[DFT (PBEsol)] alpha-Sr₂CrO₄ (space group I4/mmm), at 6 GPa: atomic volume = 12.2 Å^3/atom [expt.: Sr2CrO4 (Pna21) at ambient pressure: volume = 14.80 Å³/atom (diffraction)]
[MACE-MPA-0 (machine-learned potential)] Mn₂ZnCuIn₈ (space group P422): atomic volume = 21.1 Å^3/atom
[DFT (PBEsol)] monoclinic silver telluride, -0.8% biaxial strain in the (010) plane: atomic volume = 21.6 Å^3/atom [expt.: unstrained Ag2Te (P21/c): volume = 22.58 Å³/atom (295 K, diffraction)]
[PET-OMat-S (machine-learned potential)] NbFeB (space group P6̄2m): atomic volume = 11.1 Å^3/atom [expt.: volume = 11.22 Å³/atom (diffraction)]
[DFT (PBE)] Hf2ZrO6 (space group P-3m1), at 5 GPa: atomic volume = 10.8 Å^3/atom
[DFT (PBE)] diplatinum silicide (Pt₂Si) (space group Pnma): atomic volume = 15.0 Å^3/atom [expt.: Pt2Si (I4/mmm): volume = 15.49 Å³/atom (diffraction)]
[r2SCAN meta-GGA] silica (SiO₂) (space group P3₁21), +3.6% biaxial strain in the (0001) plane: atomic volume = 13.5 Å^3/atom [expt.: unstrained SiO2 (P3121): volume = 12.56 Å³/atom (diffraction)]
[DFT (PBE)] VNbCN (space group Pmm2): atomic volume = 11.8 Å^3/atom
[DFT (PBE)] bcc indium: atomic volume = 27.8 Å^3/atom [expt.: In (I4/mmm): volume = 26.14 Å³/atom (diffraction)]
[DFT (PBEsol)] Hf3N2 (space group R3m): atomic volume = 13.6 Å^3/atom
[WC] potassium hexafluorobismuthate (KBiF₆) (space group P4₂/mcm): atomic volume = 18.1 Å^3/atom [expt.: KBiF6 (P-4c2): volume = 17.33 Å³/atom (diffraction)]
[rigid-ion Morse (force field)] magnesium oxide (MgO) (space group Fm3̄m), -1.6% biaxial strain in the (111) plane: atomic volume = 9.3 Å^3/atom [expt.: unstrained MgO (Fm-3m): volume = 9.34 Å³/atom (300 K, diffraction)]
[DFT (PBEsol)] TaWO5 (space group Amm2), +4.5% biaxial strain in the (100) plane: atomic volume = 14.6 Å^3/atom
[PET-OMAD-S (machine-learned potential)] ScAlN₂ (space group C2/m): atomic volume = 11.4 Å^3/atom
[rSCAN] hafnium titanate (HfTiO₄) (space group Pmmm), -0.75% uniaxial strain along [010]: atomic volume = 11.4 Å^3/atom
[PET-OMat-S (machine-learned potential)] lanthanum silver oxysulfide (LaAgOS) (space group P3m1), +0.8% biaxial strain in the (0001) plane: atomic volume = 22.6 Å^3/atom [expt.: unstrained LaAgOS (P4/nmm): volume = 18.74 Å³/atom (diffraction)]
[MACE-MPA-0 (machine-learned potential)] zirconium germanate (ZrGeO₄) (space group Cmmm): atomic volume = 11.5 Å^3/atom [expt.: ZrGeO4 (I41/a): volume = 10.41 Å³/atom (diffraction)]
[r2SCAN meta-GGA] stannite Cu2CdGeSe4 (space group I-42m), +1.5% biaxial strain in the (110) plane: atomic volume = 23.5 Å^3/atom
[PET-OMat-S (machine-learned potential)] Cu₄SeTe₃ (space group P6̄m2): atomic volume = 19.9 Å^3/atom
[DFT (PBE)] cubic perovskite CsHgF₃, -1% biaxial strain in the (001) plane: atomic volume = 20.2 Å^3/atom [expt.: unstrained CsHgF3 (Pm-3m): volume = 19.09 Å³/atom (diffraction)]
[PET-OMat-S (machine-learned potential)] PtNiGeSi (space group Pm): atomic volume = 14.2 Å^3/atom
[DFT (PBE)] WCrO₆ (space group P4/mmm), at 3 GPa (remark: doubtful): atomic volume = 12.7 Å^3/atom
[DFT (PBE)] AlN (space group F-43m), +0.75% uniaxial strain along [111]: atomic volume = 10.7 Å^3/atom [expt.: unstrained AlN (P63mc): volume = 10.43 Å³/atom (diffraction)]
[PET-OMat-S (machine-learned potential)] Ni₄GeSi₃ (space group Pm), +0.8% uniaxial strain along [001]: atomic volume = 12.5 Å^3/atom